Simulation summary

Task: estimate the PET-MAD-S 1.6 (machine-learned potential) result for Sn6GeSi9 in R3m.
Answer: lowest ω_opt(Γ) (< 0 if imaginary) 23.04 cm-1

Q: What does PW91 give for a freestanding sheet of platinum dioxide (under an in-plane biaxial strain of -1.6%)?
A: The lowest ω_opt(Γ) (< 0 if imaginary) is 489.0 cm-1.

Task: estimate the PBE+D3(BJ) result for InGa3Se4 in Cm.
Answer: shortest In–X distance (X in the first shell) 2.586 Å and distance from indium to the furthest atom in its first coordination sphere 2.633 Å

Task: estimate the bond-order (force field) result for wurtzite cadmium selenide ([0001] axis strained uniaxially by -1.5%).
Answer: lowest ω_opt(Γ) (< 0 if imaginary) 59.64 cm-1

Q: What does rev-vdW-DF2 give for potassium tetrachloropalladate(II) in P4/mmm ((001)-plane biaxial strain: +0.75%)?
A: The theoretical electronic band gap is 1.11 eV.
In the lab, unstrained K2PdCl4 (P4/mmm) shows an optical gap of 1.83 eV (single crystal, 8 K, optical absorption).

Q: What does PBEsol give for lead chloride in Fm-3m (+3% axial strain along [110] at fixed cross-section)?
A: The total energy per atom referenced to zero strain is 4.429 meV atom⁻¹ and the σ_uniaxial (tensile > 0) is 1.665 GPa.

Q: What does PET-OMAD-S (machine-learned potential) give for Li2PbSn in P4/mmm?
A: The ΔH_f is -0.32 eV per atom.

Q: What does r2SCAN give for Cs2HgPBr6 in P4/mmm?
A: The density is 4.856 g/cc, the avg. NN distance r_NN is 2.901 Å, the lattice parameter a is 5.451 Å, the length of lattice vector c is 11.24 Å and the mean bond length between the Hg site and its 4 nearest neighbours is 2.725 Å.

Task: estimate the PBEsol result for YGa5N6 in P2/m.
Answer: mean bond length between the Ga site and its 6 nearest neighbours 2.154 Å

Q: What does PBEsol give for YSc2N3 in P4/mmm (-1.5% biaxial strain in the (100) plane)?
A: The length of lattice vector c is 13.58 Å, the density is 5.099 g/cc, the avg. NN distance r_NN is 2.228 Å, the shortest Sc–X distance (X in the first shell) is 2.150 Å, the distance from scandium to the furthest atom in its first coordination sphere is 2.327 Å and the (100) out-of-plane strain is 0.784 %.

Q: What does LAK give for CrTi4NbN6 in P-3m1 ([0001] axis strained uniaxially by +1%)?
A: The mean density of states in a window of roughly ±0.4 eV centred on E_F is 0.373 states/eV per atom, the degree of spin polarisation around E_F is -1.90 % and the largest atomic spin magnetic moment is 2.564 μB.

Task: estimate the r2SCAN result for Au3CuSn4 in Pmma (+3% uniaxial strain along [001]).
Answer: mean density of states in a window of roughly ±0.4 eV centred on E_F 0.346 states/eV per atom

Task: estimate the AM05 result for CaBi2SnO6 in R-3 ((0001)-plane biaxial strain: +1.5%) (remark: doubtful).
Answer: electron band mass 0.61 m_0

Task: estimate the PBEsol result for Fe2CoNi in P4mm ([110] axis strained uniaxially by +1.5%).
Answer: mean density of states in a window of roughly ±0.4 eV centred on E_F 1.053 states/eV per atom, degree of spin polarisation around E_F -65.11 %, largest atomic spin magnetic moment 2.707 μB, total energy per atom referenced to zero strain 1.727 meV atom⁻¹ and σ_uniaxial (tensile > 0) 3.907 GPa

Task: estimate the PBE result for SnBi in I-4m2 ((100)-plane biaxial strain: +2.4%).
Answer: lowest ω_opt(Γ) (< 0 if imaginary) 35.56 cm-1

Task: estimate the PBE result for HfTaNb2N4 in C2/m (+2% uniaxial strain along [100], other dimensions held).
Answer: mean density of states in a window of roughly ±0.2 eV centred on E_F 0.313 states/eV per atom, total energy per atom referenced to zero strain 5.739 meV atom⁻¹ and σ_uniaxial (tensile > 0) 8.412 GPa

Task: estimate the PBE result for wurtzite aluminum antimonide in P6_3mc ((0001)-plane biaxial strain: +1.2%).
Answer: total energy per atom referenced to zero strain 2.948 meV atom⁻¹ and mean in-plane stress (negative in compression) 1.308 GPa

Task: estimate the LDA result for Pb2TiNbO6 in P4/mmm.
Answer: magnetization M 0.00 μB/atom

Q: What does PBEsol give for hexagonal close-packed palladium (+2.25% [1-100]/[0001] shear strain) (remark: without LO-TO splitting)?
A: The ω_max(Γ) is 224 cm-1.

Task: estimate the PBE result for KNbO3 in Pm-3m (on the lattice of RbNbO3).
Answer: avg. NN distance r_NN 2.203 Å and mean bond length between the K site and its 12 nearest neighbours 2.877 Å

Q: What does PBE give for a freestanding sheet of HfVS4 (uniaxially strained in-plane by -0.8%, normal to a shortest lattice vector)?
A: The mean density of states in a window of roughly ±0.2 eV centred on E_F is 0.467 states/eV per atom, the degree of spin polarisation around E_F is 93.21 %, the largest atomic spin magnetic moment is 1.057 μB, the total energy per atom referenced to zero strain is 0.532 meV atom⁻¹ and the uniaxial stress as force per unit width (positive for tension) is -0.578 N/m.

Q: What does PET-OMAD-S+D3(BJ) (machine-learned potential) give for beta-antimony tetroxide ([100] axis strained uniaxially by +1.5%)?
A: The mean atomic volume is 12.5 Å³ per atom.
When unstrained SbO2 (C2/c) is measured, the volume is 12.66 Å³/atom (diffraction).

Task: estimate the PET-OMat-S (machine-learned potential) result for zinc-blende aluminum phosphide ((111)-plane biaxial strain: +1%).
Answer: total energy per atom referenced to zero strain 2.400 meV atom⁻¹ and mean in-plane stress (negative in compression) 1.798 GPa

Q: What does r2SCAN give for InAlP2 in P-4m2 (+1% uniaxial strain along [001])?
A: The mean atomic volume is 23.0 Å³ per atom.